{"formula": "Li2Co2Ta2O9", "sg": "P-3c1", "xc": "PBE+U", "ΔEf [eV per atom]": -2.42}
{"formula": "W2SeTe3", "sg": "Imm2", "case": "Imm2 order with 29% unlike pairs", "xc": "LDA", "ΔEf [eV per atom]": -0.12}
{"formula": "FeCoNi6", "sg": "P4/mmm", "xc": "PBEsol", "ΔEf [eV per atom]": -0.02}
{"formula": "Cd3Zn4S4Se3", "sg": "R3m", "xc": "SevenNet-l3i5+D3(BJ) (machine-learned potential)", "ΔEf [eV per atom]": -0.69}
{"formula": "Pb3Ti2SnO9", "sg": "P4mm", "xc": "LDA", "remark": "doubtful: it includes the strain energy of another functional's geometry", "ΔEf [eV per atom]": -2.22}
{"formula": "Nb2WCN2", "sg": "P3m1", "xc": "revTPSS", "remark": "doubtful: it includes the strain energy of another functional's geometry", "ΔEf [eV per atom]": -0.83}
{"formula": "Y2ScInN4", "sg": "I-4m2", "xc": "PBE+D2", "ΔEf [eV per atom]": -1.33}
{"formula": "In3NP2", "sg": "P3m1", "xc": "PBEsol", "ΔEf [eV per atom]": 0.01}
{"formula": "La2Ag4ZnPb", "sg": "R-3m", "xc": "PBE", "ΔEf [eV per atom]": -0.27}
{"formula": "Cs3Fe2O4", "sg": "Cmcm", "xc": "PBE+U", "ΔEf [eV per atom]": -1.54}
{"formula": "Ti2HfMoC4", "sg": "C2/m", "xc": "r2SCAN", "ΔEf [eV per atom]": -0.82}
{"formula": "HgBe3S4", "sg": "P3m1", "xc": "PBE", "ΔEf [eV per atom]": -0.70}
{"formula": "ZrSiC2", "sg": "P63mc", "xc": "LDA", "ΔEf [eV per atom]": -0.02}
{"formula": "ZrSnS2Se2", "case": "two-dimensional crystal", "xc": "PBE", "ΔEf [eV per atom]": -0.87}
{"formula": "Ca2ZrTiO6", "sg": "P4/mmm", "xc": "PBEsol", "ΔEf [eV per atom]": -3.19}
{"formula": "Li2NbBiO6", "sg": "R-3", "xc": "r2SCAN", "remark": "doubtful: it includes the strain energy of another functional's geometry", "ΔEf [eV per atom]": -2.01}
{"formula": "CdHgZnTe3", "sg": "Cm", "xc": "r2SCAN+rVV10", "remark": "doubtful: it includes the strain energy of another functional's geometry", "ΔEf [eV per atom]": -0.39}
{"formula": "Co4HfNbSi4", "sg": "Cmmm", "xc": "PBEsol", "remark": "doubtful: it includes the strain energy of another functional's geometry", "ΔEf [eV per atom]": -0.71}
{"formula": "Bi2WO6 (bismuth tungsten oxide)", "sg": "Cmce", "xc": "PBEsol", "ΔEf [eV per atom]": -1.74, "measured": "Bi2WO6 (Pca21): formation enthalpy = -1441 kJ/mol (oxide-melt solution calorimetry)"}
{"formula": "MgLaLuO4", "sg": "I4mm", "xc": "SevenNet-0 (machine-learned potential)", "ΔEf [eV per atom]": -3.13}
{"formula": "ZrNb3Si4", "sg": "Pmmm", "xc": "PBEsol", "ΔEf [eV per atom]": -0.45}
{"formula": "VW", "sg": "R-3m", "xc": "PBE", "ΔEf [eV per atom]": 0.30}
{"formula": "In3Cu5O4", "sg": "Pm", "xc": "PBE", "ΔEf [eV per atom]": -0.43}
{"formula": "AgGaS2 (silver gallium disulfide)", "sg": "Pmn21", "xc": "WC", "remark": "doubtful: it includes the strain energy of another functional's geometry", "ΔEf [eV per atom]": -0.41, "measured": "AgGaS2 (I-42d): formation enthalpy = -302.8 kJ/mol (298 K, EMF)"}